Simulation summary

Calculations on SrCaTi2O6 (space group Fm-3m) with GGA-PBEsol yield an isotropic Poisson ratio (VRH) of 0.248, a longitudinal wave speed cL in a polycrystal of 8.644 km/s, an aggregate shear-wave velocity VS of 5.006 km/s and a Debye temperature (elastic) of 730.1 K. With GGA-PBEsol, we obtain for pyrochlore lutetium stannate an isotropic Poisson ratio (VRH) of 0.272, a longitudinal wave speed cL in a polycrystal of 6.077 km/s, an aggregate shear-wave velocity VS of 3.399 km/s and a Debye temperature (elastic) of 486.9 K. Calculations on L12 LuAl3 (space group Pm-3m) (on the lattice of LuGa3) with GGA-PBE yield an isotropic Poisson ratio (VRH) of 0.191, a longitudinal wave speed cL in a polycrystal of 5.234 km/s, an aggregate shear-wave velocity VS of 3.234 km/s and a Debye temperature (elastic) of 399.6 K. In experiments on BP (F-43m), the Poisson's ratio is 0.19, the Knoop hardness is 3600 kgf/mm² and the Debye temperature is 975 K (adamantine, single crystal). With WC, we obtain for c-boron phosphide an isotropic Poisson ratio (VRH) of 0.136, an empirical Vickers hardness estimate of 24.69 GPa, a longitudinal wave speed cL in a polycrystal of 11.38 km/s, an aggregate shear-wave velocity VS of 7.386 km/s and a Debye temperature (elastic) of 1066 K. Calculations on Sn3As4 (space group P-43m) with DFT-LDA yield an isotropic Poisson ratio (VRH) of 0.270, a longitudinal wave speed cL in a polycrystal of 3.630 km/s, an aggregate shear-wave velocity VS of 2.038 km/s and a Debye temperature (elastic) of 227.4 K. When NaF (Fm-3m) is measured, the Poisson's ratio is 0.24 (single crystal, 300 K, isotropic average of handbook single-crystal elastic constants), the longitudinal speed of sound is 5.66 km/s (rock salt, polycrystal), the transverse speed of sound is 3.33 km/s (isotropic speed) and the Debye temperature is 492 K (cubic, single crystal). With r2SCAN+rVV10, we obtain for rock-salt NaF (space group Fm-3m) an isotropic Poisson ratio (VRH) of 0.229, a longitudinal wave speed cL in a polycrystal of 6.452 km/s, an aggregate shear-wave velocity VS of 3.826 km/s and a Debye temperature (elastic) of 554.5 K. When NbN (Fm-3m) is measured, the Poisson's ratio is 0.26 (sound velocity) and the Debye temperature is 363 K (calorimetric, heat capacity). When NbN (hexagonal epsilon-NbN, P63/mmc) is measured, the longitudinal speed of sound is 8.77 km/s (ceramic, 300 K, ultrasonic interferometry) and the transverse speed of sound is 4.91 km/s (ceramic, 300 K, ultrasonic interferometry). With PW91, we obtain for cubic niobium mononitride an isotropic Poisson ratio (VRH) of 0.324, a longitudinal wave speed cL in a polycrystal of 7.597 km/s, an aggregate shear-wave velocity VS of 3.879 km/s and a Debye temperature (elastic) of 585.0 K. Calculations on rock-salt SrS (space group Fm-3m) with DFT-LDA yield an isotropic Poisson ratio (VRH) of 0.240, a longitudinal wave speed cL in a polycrystal of 5.286 km/s, an aggregate shear-wave velocity VS of 3.092 km/s and a Debye temperature (elastic) of 345.1 K. In the lab, PbTiO3 (phase not stated) shows a Poisson's ratio of 0.2 (approximate, ceramic with PbTiO3 main phase). In the lab, PbTiO3 (P4mm) shows a Debye temperature of 337 K (polycrystal, calorimetric, specific heat). With GGA-PBEsol, we obtain for cubic perovskite PTO an isotropic Poisson ratio (VRH) of 0.277, a longitudinal wave speed cL in a polycrystal of 6.335 km/s, an aggregate shear-wave velocity VS of 3.521 km/s and a Debye temperature (elastic) of 508.0 K. When LaPt2 (Fd-3m) is measured, the Debye temperature is 236 K. With GGA-PBEsol, we obtain for cubic Laves phase LaPt2 an isotropic Poisson ratio (VRH) of 0.309, a longitudinal wave speed cL in a polycrystal of 4.163 km/s, an aggregate shear-wave velocity VS of 2.188 km/s and a Debye temperature (elastic) of 271.4 K. In the lab, BaO (Fm-3m) shows a Poisson's ratio of 0.287 (rock salt, 296 K, adiabatic, Hill average of single-crystal constants, ultrasonic pulse), a longitudinal speed of sound of 4.523 km/s (rock salt, 298 K, adiabatic, Hill average of single-crystal constants, ultrasonic pulse), a transverse speed of sound of 2.43 km/s (rock salt, 298 K, adiabatic, Hill average of single-crystal constants, ultrasonic pulse) and a Debye temperature of 290.9 K (rock salt, 298 K, from elastic constants, Hill average of single-crystal elastic constants, ultrasonic pulse). Calculations on rock-salt BaO (space group Fm-3m) with GGA-PBEsol yield an isotropic Poisson ratio (VRH) of 0.289, a longitudinal wave speed cL in a polycrystal of 4.618 km/s, an aggregate shear-wave velocity VS of 2.515 km/s and a Debye temperature (elastic) of 303.1 K. In the lab, GaSb (F-43m) shows a Poisson's ratio of 0.3 (sphalerite). With GGA-PBE, we obtain for zinc-blende GaSb (space group F-43m) (remark: doubtful) an isotropic Poisson ratio (VRH) of 0.235. Calculations on cubic perovskite CaNbO3 with GGA-PBEsol yield an isotropic Poisson ratio (VRH) of 0.345, a longitudinal wave speed cL in a polycrystal of 7.685 km/s, an aggregate shear-wave velocity VS of 3.735 km/s and a Debye temperature (elastic) of 536.8 K. When KF (Fm-3m) is measured, the Poisson's ratio is 0.275 (NaCl structure, polycrystal, 298 K, Voigt-Reuss-Hill average of single-crystal constants, from single-crystal elastic constants), the longitudinal speed of sound is 4.618 km/s (rock salt, 295 K, Hill average of single-crystal constants, ultrasonic pulse), the transverse speed of sound is 2.587 km/s (298 K) and the Debye temperature is 336 K (calorimetric, low-temperature limit). With SCAN, we obtain for rock salt potassium fluoride an isotropic Poisson ratio (VRH) of 0.284, a longitudinal wave speed cL in a polycrystal of 4.928 km/s, an aggregate shear-wave velocity VS of 2.707 km/s and a Debye temperature (elastic) of 339.2 K. With GGA-PBE, we obtain for B2 rhodium aluminide an isotropic Poisson ratio (VRH) of 0.292, a longitudinal wave speed cL in a polycrystal of 6.334 km/s, an aggregate shear-wave velocity VS of 3.435 km/s and a Debye temperature (elastic) of 477.8 K. When PtSb2 (Pa-3) is measured, the Debye temperature is 330 K (pyrite, single crystal, 0 K, calorimetric, approximate). With r2SCAN meta-GGA, we obtain for pyrite-type PtSb2 (space group Pa-3) an isotropic Poisson ratio (VRH) of 0.254, a longitudinal wave speed cL in a polycrystal of 4.466 km/s, an aggregate shear-wave velocity VS of 2.564 km/s and a Debye temperature (elastic) of 298.6 K. When CdS (P63mc) is measured, the transverse speed of sound is 1.8 km/s (300 K) and the Debye temperature is 215 K (from elastic constants, low-temperature limit, T = 0). When CdS (hexagonal, P63mc) is measured, the Poisson's ratio is 0.38 (polycrystal, 293 K). When CdS (hexagonal, point group 6mm, P63mc) is measured, the longitudinal speed of sound is 4500 m/s (single crystal, extensional mode). With r2SCAN meta-GGA, we obtain for hawleyite (cadmium sulphide) an isotropic Poisson ratio (VRH) of 0.371, a longitudinal wave speed cL in a polycrystal of 4.213 km/s, an aggregate shear-wave velocity VS of 1.905 km/s and a Debye temperature (elastic) of 217.3 K. Calculations on CSi5N8 (space group F-43m) with GGA-PBEsol yield an isotropic Poisson ratio (VRH) of 0.217, an empirical Vickers hardness estimate of 33.07 GPa, a longitudinal wave speed cL in a polycrystal of 12.24 km/s, an aggregate shear-wave velocity VS of 7.353 km/s and a Debye temperature (elastic) of 1224 K. Calculations on LiAgSe (space group F-43m) with PBE+D3(BJ) yield an isotropic Poisson ratio (VRH) of 0.361, a longitudinal wave speed cL in a polycrystal of 3.707 km/s, an aggregate shear-wave velocity VS of 1.730 km/s and a Debye temperature (elastic) of 216.2 K. Calculations on Ba2OsAlS6 (space group Fm-3m) with GGA-PBEsol yield an isotropic Poisson ratio (VRH) of 0.318, a longitudinal wave speed cL in a polycrystal of 4.909 km/s, an aggregate shear-wave velocity VS of 2.537 km/s and a Debye temperature (elastic) of 306.9 K. Calculations on Zn4SnSiO8 (space group F-43m) with GGA-PBE yield an isotropic Poisson ratio (VRH) of 0.383, a longitudinal wave speed cL in a polycrystal of 6.049 km/s, an aggregate shear-wave velocity VS of 2.630 km/s and a Debye temperature (elastic) of 396.5 K. With r2SCAN meta-GGA, we obtain for TiGe (space group F-43m) (on the lattice of SnGe) an isotropic Poisson ratio (VRH) of 0.415, a longitudinal wave speed cL in a polycrystal of 3.505 km/s, an aggregate shear-wave velocity VS of 1.335 km/s and a Debye temperature (elastic) of 147.1 K. With r2SCAN meta-GGA, we obtain for FeRhAl2 (space group Fm-3m) an isotropic Poisson ratio (VRH) of 0.240, a longitudinal wave speed cL in a polycrystal of 7.263 km/s, an aggregate shear-wave velocity VS of 4.250 km/s and a Debye temperature (elastic) of 606.2 K. Calculations on half-Heusler ScAuSn with rev-vdW-DF2 yield an isotropic Poisson ratio (VRH) of 0.287, a longitudinal wave speed cL in a polycrystal of 4.189 km/s, an aggregate shear-wave velocity VS of 2.288 km/s and a Debye temperature (elastic) of 267.7 K. Calculations on BaCaHf2O6 (space group Fm-3m) with GGA-PBEsol yield an isotropic Poisson ratio (VRH) of 0.252, a longitudinal wave speed cL in a polycrystal of 6.480 km/s, an aggregate shear-wave velocity VS of 3.733 km/s and a Debye temperature (elastic) of 513.9 K. With GGA-PBE, we obtain for Zr3Sc (space group Pm-3m) (on the lattice of CeZr3) an isotropic Poisson ratio (VRH) of 0.294, a longitudinal wave speed cL in a polycrystal of 4.567 km/s, an aggregate shear-wave velocity VS of 2.465 km/s and a Debye temperature (elastic) of 282.4 K. Experimentally, unstrained InN (P63mc) has a Debye temperature of 660 K (298 K). With GGA-PBE, we obtain for rock salt indium(III) nitride (on the lattice of HfN) an isotropic Poisson ratio (VRH) of 0.285, a longitudinal wave speed cL in a polycrystal of 6.937 km/s, an aggregate shear-wave velocity VS of 3.805 km/s and a Debye temperature (elastic) of 557.0 K. With GGA-PBE, we obtain for TiPtSi (space group F-43m) an isotropic Poisson ratio (VRH) of 0.326, a longitudinal wave speed cL in a polycrystal of 5.511 km/s, an aggregate shear-wave velocity VS of 2.799 km/s and a Debye temperature (elastic) of 362.0 K. Calculations on cesium hexaiodostannate double perovskite with GGA-PBE yield an isotropic Poisson ratio (VRH) of 0.288, a longitudinal wave speed cL in a polycrystal of 1.627 km/s, an aggregate shear-wave velocity VS of 0.888 km/s and a Debye temperature (elastic) of 80.78 K. Experiment gives VN (Fm-3m) a Debye temperature of 420 K (calorimetric). Experiment gives VN (Fm-3m) a Poisson's ratio of 0.256 (film, VRH average of measured elastic constants). Calculations on rock salt vanadium mononitride with GGA-PBE yield an isotropic Poisson ratio (VRH) of 0.282, a longitudinal wave speed cL in a polycrystal of 9.277 km/s, an aggregate shear-wave velocity VS of 5.115 km/s and a Debye temperature (elastic) of 823.8 K. Experimentally, Ge (Fd-3m) has a Poisson's ratio of 0.26 (diamond, 300 K), a microindentation hardness of 7.8 GPa, a longitudinal speed of sound of 5.41 km/s, a transverse speed of sound of 3.2 km/s (cubic) and a Debye temperature of 360 K (diamond, mean value). With DFT-LDA, we obtain for diamond-cubic germanium an isotropic Poisson ratio (VRH) of 0.197, an empirical Vickers hardness estimate of 8.359 GPa, a longitudinal wave speed cL in a polycrystal of 5.156 km/s, an aggregate shear-wave velocity VS of 3.167 km/s and a Debye temperature (elastic) of 372.2 K. With GGA-PBEsol, we obtain for cubic CsSnBr3 (space group Pm-3m) an isotropic Poisson ratio (VRH) of 0.317, a longitudinal wave speed cL in a polycrystal of 2.884 km/s, an aggregate shear-wave velocity VS of 1.492 km/s and a Debye temperature (elastic) of 147.1 K.